- Ta2Te2SeS [P3m1]: rev-vdW-DF2 atomic volume 24.1 Å³ per atom
- LaRu2As2 [I4/mmm, no. 139]: PBE N(E) within ~0.2 eV of E_F 0.496 states/eV per atom
- CoNiB2 [Pmn2_1, no. 31], (100)-oriented surface, 5.9 Å film: PBEsol N(E) within ~0.2 eV of E_F 0.609 states/eV per atom
- MgZnSi2P3N [P1, no. 1]: PBE volumetric mass density 3.002 g/cm³, average distance from each atom to its closest neighbor 2.048 Å, lattice constant a 5.909 Å, unit cell dimension b 6.344 Å, cell parameter along the c axis 7.466 Å, mean interatomic distance between nitrogen and its 2 nearest neighbouring atoms 1.779 Å
- Hf2ZrSe6 [C2/m, no. 12], free-standing 2D crystal, 2 layers: HSE06@PBE calculated E_g^dir 1.368 eV
- B19 TiPt [Pmma, no. 51], silver on the platinum site (Ag_Pt), 1 in 16: r²SCAN (remark: doubtful: it includes the strain energy of another functional's geometry) substitution energy E_sub 2.15 eV
- Pb2SnSe3 [I4/mmm], (100) surface, 4.3 Å film: r²SCAN E_vac − E_VBM 4.92 eV
- In4ScAlN6 [Cm, no. 8]: PBE volumetric mass density 5.762 g/cm³, average distance from each atom to its closest neighbor 2.075 Å, lattice constant a 18.14 Å, unit cell dimension b 3.485 Å, cell parameter along the c axis 5.611 Å, angle β between the conventional lattice vectors a and c 90.43 °
- epsilon-indium monoselenide, free-standing 2D crystal, 2 layers: HSE06@PBE CBM depth below vacuum 4.38 eV; vs experimental value: InSe (layered, R3m): electron affinity 4.45 eV (few layers)
- hafnium nitride iodide, free-standing 2D crystal, under -2% of biaxial strain in its plane: PBEsol E_vac − E_VBM 4.72 eV
- ordered Hf0.5Zr0.5O2 [I4_1/a, no. 88], (110)-oriented surface, 7.2 Å film: MACE-MPA-0 (machine-learned potential) E_surf 0.89 J m⁻²
- Mo2Cr [I4/mmm, no. 139]: r²SCAN (remark: doubtful: it includes the strain energy of another functional's geometry) formation enthalpy 0.17 eV per atom